Computed values

HgIn2S4 thiospinel, using the r²SCAN-relaxed structure by G0W0 from PBE => calculated smallest direct band-gap energy E_g,dir 1.42 eV [experiment: smallest direct gap = 1.75 eV (optical reflection)]
rutile SnO2 (P4_2/mnm) by HSE06+D3 => calculated smallest direct band-gap energy E_g,dir 3.13 eV [experiment: band gap = 3.6 eV (300 K, optical)]
Ba5In4Te4S7 (Imm2), on the r2SCAN+rVV10 structure by r²SCANh => calculated smallest direct band-gap energy E_g,dir 2.19 eV [experiment: band gap = 2.13 eV (optical absorption edge)]
erlichmanite (OsS2), using the r²SCAN-relaxed structure by HISS => calculated smallest direct band-gap energy E_g,dir 1.36 eV
Pb7Bi4Se13 (C2/m) by r²SCAN+D4 => calculated smallest direct band-gap energy E_g,dir 0.83 eV [experiment: optical gap = 0.23 eV (at an unstated temperature, by diffuse reflectance)]
alpha-NaVO3 by B3LYP => calculated smallest direct band-gap energy E_g,dir 5.23 eV [experiment: band gap = 3.1 eV (powder, 295 K, diffuse reflectance)]
B2 CsI, at the r2SCAN+rVV10 geometry by B3LYP => calculated smallest direct band-gap energy E_g,dir 5.45 eV [experiment: band gap = 6.2 eV]
BaFe2Se3 (Pnma) by HSEsol => calculated smallest direct band-gap energy E_g,dir 1.98 eV [experiment: band gap = 0.25 eV (single crystal, 300 K, optical conductivity onset from reflectivity)]